{"formula": "monoclinic Mo4 S3 Se4 Te1", "sg": "Cm", "case": "ε_[100] = +1%, uniaxial", "xc": "PBE+D3(BJ)", "mean atomic volume [Å3/atom]": 19.6}
{"formula": "tetragonal Cd1 Ga1 S4 Sb1", "sg": "I-4", "xc": "PET-OMAD-S (machine-learned potential)", "mean atomic volume [Å3/atom]": 24.7}
{"formula": "orthorhombic Ge2 Pt1 Zr1", "sg": "Pmn21", "xc": "PBE", "mean atomic volume [Å3/atom]": 18.1}
{"formula": "trigonal Mg2 O3 Zn1", "sg": "P-3m1", "case": "ε_[0001] = +0.8%, uniaxial", "xc": "r2SCAN+D4", "mean atomic volume [Å3/atom]": 9.4}
{"formula": "orthorhombic hafnium titanate (HfTiO4)", "sg": "Pmma", "case": "Pmma ordering, 0% unlike pairs", "xc": "PET-OMAD-S (machine-learned potential)", "mean atomic volume [Å3/atom]": 18.4}
{"formula": "monoclinic As1 S1 Sb1 Te2", "sg": "Pm", "xc": "MACE-MPA-0 (machine-learned potential)", "mean atomic volume [Å3/atom]": 31.1}
{"formula": "trigonal Ag1 Cu1 Pd1 Sb1", "sg": "P3m1", "xc": "PET-OMAD-S (machine-learned potential)", "mean atomic volume [Å3/atom]": 17.3}
{"formula": "tetragonal S1 Se1 Te2 Zn4", "sg": "P4/mmm", "xc": "PBE", "mean atomic volume [Å3/atom]": 21.3}
{"formula": "Rb3CuMnO4", "sg": "Cmcm", "xc": "PBE+U", "mean atomic volume [Å3/atom]": 19.7}
{"formula": "CsCl-type CsAu", "sg": "Pm-3m", "xc": "PBE+D3(BJ)", "mean atomic volume [Å3/atom]": 38.0, "experiment": "volume 38.60 Å³/atom (293 K, diffraction)"}
{"formula": "hexagonal niobium phosphide (NbP)", "sg": "P-6m2", "xc": "PET-MAD-S 1.6 (machine-learned potential)", "mean atomic volume [Å3/atom]": 16.0}
{"formula": "monoclinic Al2 Ni3 Ti3", "sg": "Pm", "case": "under biaxial strain of -1% in the (001) plane", "xc": "PBEsol", "mean atomic volume [Å3/atom]": 13.2}
{"formula": "In4GaSb3As2", "sg": "Imm2", "xc": "PET-MAD-S 1.6 (machine-learned potential)", "mean atomic volume [Å3/atom]": 30.9}
{"formula": "rhombohedral Bi1 Sb1 Se2 Te1", "sg": "R3m", "case": "under biaxial strain of +1.2% in the (0001) plane", "xc": "LDA", "mean atomic volume [Å3/atom]": 28.5}
{"formula": "fayalite (iron orthosilicate)", "xc": "PBE+U", "mean atomic volume [Å3/atom]": 11.4, "experiment": "volume 11.01 Å³/atom (diffraction)"}
{"formula": "monoclinic N2 Ta1 W1", "sg": "Cm", "case": "under biaxial strain of -0.8% in the (001) plane", "xc": "PBEsol", "mean atomic volume [Å3/atom]": 11.9}
{"formula": "L12 FePd3", "sg": "Pm-3m", "xc": "MEAM (force field)", "mean atomic volume [Å3/atom]": 14.2}
{"formula": "trigonal Si5 Sn1", "sg": "P3m1", "xc": "PET-MAD-S 1.6 (machine-learned potential)", "mean atomic volume [Å3/atom]": 22.4}
{"formula": "cuprite-type silver oxide", "xc": "r2SCAN", "mean atomic volume [Å3/atom]": 17.9, "experiment": "volume 17.50 Å³/atom (diffraction)"}
{"formula": "orthorhombic O8 Si1 Sn3", "sg": "Cmmm", "case": "external pressure of 20 GPa", "xc": "SevenNet-l3i5 (machine-learned potential)", "mean atomic volume [Å3/atom]": 10.4}
{"formula": "hexagonal cadmium sulfide (CdS)", "sg": "P63/mmc", "xc": "PBE+D3(BJ)", "mean atomic volume [Å3/atom]": 20.2, "experiment": "CdS (F-43m): volume 24.81 Å³/atom (diffraction)"}
{"formula": "L12 PdCu3", "case": "under biaxial strain of -4.5% in the (001) plane", "xc": "PBEsol", "mean atomic volume [Å3/atom]": 11.8, "experiment": "unstrained PdCu3 (Pm-3m): volume 12.56 Å³/atom (diffraction)"}
{"formula": "orthorhombic sodium iron trifluoride (NaFeF3)", "sg": "Cmcm", "case": "under biaxial strain of +0.5% in the (010) plane", "xc": "PBE", "mean atomic volume [Å3/atom]": 12.3, "experiment": "unstrained NaFeF3 (Cmcm): volume 11.95 Å³/atom (300 K, diffraction)"}
{"formula": "rhombohedral Cd1 Ge2 Hg1 Sr4", "sg": "R-3m", "xc": "PET-MAD-S 1.6 (machine-learned potential)", "mean atomic volume [Å3/atom]": 30.1}